Simulation summary

## monoclinic HfTaNb4N6 [Pm, no. 6], neutral Vac_{N} center (next to 1 Hf, 3 Nb and 2 Ta), 24-atom cell
DFT-PBEsol results
electronic DOS in a window of about ±0.4 eV centered on the Fermi energy: 0.319 states/eV per atom

## CdZnSe2 [R3m], Au substituting for Cd, 1 in 7
DFT-PBEsol results
remark: doubtful: it includes the strain energy of another functional's geometry
ΔE_sub: 1.92 eV

## AuBr, S_{Br} center in a sheet, 1 in 18
DFT-PBEsol results
electron work function: 5.14 eV

## trigonal In2GaSb3 [P3m1, no. 156]
DFT-PBEsol results
unit-cell edge length a: 4.516 angstrom
cell length c: 11.08 angstrom

## monoclinic Ni3Ga4 [C2/m, no. 12]
SevenNet-0 (machine-learned potential) results
GH: 28.24 GPa
modulus of elasticity (Hill average): 77.38 GPa

## orthorhombic Au3Ag3Sn2 [Amm2, no. 38], Ni_{Au} center (site 2 of 2), 1 in 12
AM05 results
remark: doubtful: it includes the strain energy of another functional's geometry
ΔE_sub: 0.28 eV

## chalcopyrite CuAlS2
MACE-MPA-0 (machine-learned potential) results
volume per atom: 18.8 Å³/atom
lab value: volume 18.38 Å³/atom (diffraction)

## orthorhombic HfNF [Pmn21, no. 31], (100) surface plane, 5.0 Å film
optB88-vdW results
electron affinity χ: 3.54 eV

## orthorhombic Ta3CN2 [Amm2, no. 38], (010) surface plane, 4.6 Å film
RPBE results
electronic DOS in a window of about ±0.2 eV centered on the Fermi energy: 1.062 states/eV per atom

## ScB2, (11-20)-oriented film, about 8 Å thick, with Y for the outermost Sc
DFT-r2SCAN results
remark: doubtful
electronic DOS in a window of about ±0.2 eV centered on the Fermi energy: 0.381 states/eV per atom

## trigonal YScN2 [P3m1, no. 156]
DFT (LDA) results
unit-cell edge length a: 3.277 angstrom
cell length c: 16.05 angstrom

## orthorhombic NbW3Se8 [Pmm2, no. 25], neutral Vac_{Se} center (site 1 of 4), 24-atom cell, from the pure elements
r2SCAN+rVV10 results
remark: doubtful: it includes the strain energy of another functional's geometry
ΔEf: 3.54 eV

## rhombohedral GaAlSbBi [R3m, no. 160], (11-20) surface plane, 4.5 Å film
DFT-PBEsol results
valence band maximum below the vacuum level: 4.81 eV

## orthorhombic Ge2PBr [Pmn21, no. 31], 2D sheet, 2 layers
DFT (LDA) results
computed E_gap: 0.99 eV

## Fe12Pt2SiGe [I4/mmm]
DFT-PBE results
volume per atom: 12.3 Å³/atom

## PbZnO2 [P4mm], sheet, 4 layers
DFT-PBE results
remark: doubtful
electron work function: 4.14 eV

## tetragonal LaPtNiSi2 [I4mm, no. 107], (100) surface plane, 6.3 Å film
PET-OMat-S (machine-learned potential) results
γ_surf: 1.22 J/m²

## rhombohedral CdInAlO4 [R3m, no. 160], Sn_{Al} center, 1 in 4
revPBE results
computed max. energy gap near EF: 0.865 eV
computed HOMO-LUMO energy gap ΔEHL: 0.000 eV

## β-CsCrCl3
LDA+U results
remark: not the ground state
magnetic moment per atom: 0.80 Bohr magnetons per atom

## tetragonal InAl2PAs2 [I-4m2, no. 119]
DFT-PBEsol results
ΔHf: -0.38 eV/atom

## tetragonal TiCrN2 [P4/mmm, no. 123], (110) surface plane, 6.2 Å film
DFT-PBEsol results
magnetic moment per atom: 0.68 Bohr magnetons per atom

## NiCu6, (001)-oriented film, about 8 Å thick ({311} on the underlying cubic axes), with Au for the outermost Cu
DFT-PBEsol results
remark: doubtful
geometric thickness (center to center of the outermost atoms): 6.928 angstrom

## rhombohedral CuCrS2 [R3m, no. 160], neutral S_{Cu} center, 28-atom cell
DFT (LDA) results
net magnetic moment of the simulation cell (spin only): 20 μ_B
maximum local spin moment: 3.070 μ_B

## monoclinic HfTaS2Se2 [Pm, no. 6], 2D sheet, 2 layers
PBE+D3(BJ) results
average nearest-neighbor distance: 2.530 angstrom
geometric thickness (center to center of the outermost atoms): 9.117 angstrom
avg. interlayer spacing: 5.954 angstrom

## C [Fd-3m], (110) surface, 8.8 Å film, hydrogen-capped
DFT-HSE06 results
electron affinity χ: 0.93 eV

## hexagonal GeSb4Te7 [P-3m1], neutral O interstitial, 36-atom cell
rev-vdW-DF2 results
computed HOMO-LUMO energy gap ΔEHL: 0.142 eV

## trigonal HgZnSeTe [P3m1, no. 156], (11-20) surface plane, 8.6 Å film
DFT-HSE06 results
computed E_gap: 1.92 eV

## Sb2SeTe2 [R3m], sheet, 1 layer
PBE+D3 results
remark: doubtful
electron affinity χ: 4.03 eV

## hexagonal ZrN [P63/mmc, no. 194], neutral Vac_{Zr} center, 36-atom cell
DFT (LDA) results
electronic DOS in a window of about ±0.4 eV centered on the Fermi energy: 0.275 states/eV per atom

## triclinic In4Te3S3 [P1, no. 1]
DFT-PBEsol results
remark: doubtful
harmonic mean of the directional hole effective masses: 0.294 m0

## hexagonal WMoS2Te2 [P-6m2, no. 187]
rev-vdW-DF2 results
unit-cell edge length a: 3.335 angstrom
cell length c: 13.30 angstrom

## Li3GaAl2O6 [C2/m], neutral O vacancy (next to 1 Al, 2 Ga and 3 Li), 36-atom cell, from the pure elements
DFT-PBE results
remark: doubtful: it includes the strain energy of another functional's geometry
ΔEf: 5.08 eV